Calculations on Ti3NbAl2 (P-3m1) with DFT (PBE) yield a shear modulus of 60.7 GPa and a modulus of elasticity of 157 GPa.
With r2SCAN meta-GGA, we obtain for PtSn2S6 (P-31m) a volume of 24 Å³ per atom.
Calculations on Ni2RhPtSi2 (P-62m) with r2SCAN meta-GGA yield a K0 of 231 GPa.
With r2SCAN meta-GGA, we obtain for UReB4 (Pbam) (without spin polarization) a density of 12.71 g/cm^3, a cohesive energy of the solid of 6.85 eV per atom and a DOS at EF of 0.601 per eV per atom.
Calculations on RbSnS2 (R-3m) with r2SCAN meta-GGA yield a formation energy per atom of -0.8 eV per atom.
With r2SCAN+rVV10, we obtain for Cs2SrTa2O7 (Cmmm) a volume of 17 Å³ per atom.
Calculations on Ho2Au5 (C2/m) with DFT (PBE) yield a formation energy per atom of -0.8 eV per atom.
Calculations on Li3LaBi2 (P-3m1) with r2SCAN meta-GGA yield a shear modulus of 28.8 GPa and a modulus of elasticity of 69 GPa.
Calculations on EuOI (P4/nmm) with r2SCAN+rVV10 yield a computed electronic band gap of 0.0 eV.
With r2SCAN meta-GGA, we obtain for TaNiPt (Ama2) a computed electronic band gap of 0.0 eV.
With r2SCAN meta-GGA, we obtain for TaMnB (Pnma) a largest local moment of 1.90 μ_B, a net magnetization of 0.00 T, an absolute value of the spin polarization at EF of 0.0 % and an energy of the lowest non-ferromagnetic order relative to the ferromagnetic state of -5 meV per magnetic atom.
Calculations on SiO2 (P-4m2) with r2SCAN meta-GGA yield a density of 1.63 g/cm^3, a formation energy with respect to competing phases of 36 meV/atom and a cohesive energy of the solid of 6.43 eV per atom. Experiment gives SiO2 (moganite, C2/c) a density of 2.52 g/cm³. Experiment gives SiO2 (quartz, P3121) a cohesive energy of 434 kcal/mol.
With r2SCAN+U, we obtain for ZnMn2OF4 (Imm2) a largest local moment of 4.28 μ_B, a net magnetization of 0.00 T and an energy of the lowest non-ferromagnetic order relative to the ferromagnetic state of -14 meV per magnetic atom.
Calculations on sulvanite Cu3NbS4 (P-43m) with r2SCAN+rVV10 yield a volume of 20 Å³ per atom. Experiment gives it a volume of 20.80 Å³/atom (294 K, diffraction).
With r2SCAN meta-GGA, we obtain for TcSb (P63/mmc) a density of 9.12 g/cm^3, a cohesive energy of the solid of 4.31 eV per atom and a DOS at EF of 0.65 per eV per atom.
Calculations on BiCoO(AsO4) (P-1) with r2SCAN+U yield a maximum spin polarization of the current over all directions of 0.0 %, a maximum altermagnetic splitting ΔE_max of 0.00 eV and a mean altermagnetic spin-splitting energy ⟨ΔE⟩ of 0.000 eV.
Calculations on VReF6 (R-3) with r2SCAN+U yield a density of 5.33 g/cm^3 and a formation energy with respect to competing phases of 61 meV/atom.
With r2SCAN meta-GGA, we obtain for anticotunnite Li2O a volume of 8 Å³ per atom. When Li2O (Fm-3m) is measured, the volume is 8.26 Å³/atom (diffraction).
Calculations on Li7Lu3Cu2As6 (P31m) with r2SCAN meta-GGA yield a density of 6.49 g/cm^3, a formation energy with respect to competing phases of 13 meV/atom and a cohesive energy of the solid of 3.72 eV per atom.
Calculations on VOF3 (Pmm2) with r2SCAN+D4 yield a magnetic moment per atom of 0.0 μB/atom.
With DD-r2SCANH with spin-orbit coupling, we obtain for SrAu2S2 (I41/amd) a computed electronic band gap of 2.5 eV.
With r2SCAN meta-GGA, we obtain for Nb2NiB2H (P4/mbm) a magnetic moment per atom of 0.0 μB/atom.
Calculations on YOs2Si2 (I4/mmm) with DFT (PBE) yield a computed electronic band gap of 0.0 eV.
Calculations on Rb2CuF4 (Cmce) with r2SCAN meta-GGA yield a computed minimum direct energy gap of 1.71 eV.
With r2SCAN+U, we obtain for Rb2Os2Mo6O27 (P-1) a magnetic moment per atom of 0.0 μB/atom.
With r2SCAN+rVV10, we obtain for In2ZrI6 (P4/mnc) a volume of 39 Å³ per atom.
Calculations on GdYbLuO4 (Pmc21) with r2SCAN meta-GGA yield a magnetic moment per atom of 0.0 μB/atom.
Calculations on Mn3TeO6 (P21/c) with r2SCAN meta-GGA yield a density of 5.75 g/cm^3, a formation energy with respect to competing phases of 147 meV/atom and a cohesive energy of the solid of 4.56 eV per atom. Experimentally, Mn3TeO6 (Mg3TeO6 type, R-3) has a density of 5.31 g/cm³ (X-ray density).
With r2SCAN, Reuss's bound at 300 K, we obtain for Na2TiTeO6 (R3) a r2SCAN Reuss-averaged bulk modulus at room temperature of 72.1 GPa.
With DFT (PBE), we obtain for KBa2InTe4 (I-42m) a volume of 38 Å³ per atom.
With r2SCAN+D4, we obtain for AlOF (Pmmn) (orbitals: Al F O) a computed band gap of the free-standing monolayer of 6.88 eV.
Calculations on Ba3MnSe5 (I4/mcm) with r2SCAN+rVV10 yield a volume of 30 Å³ per atom.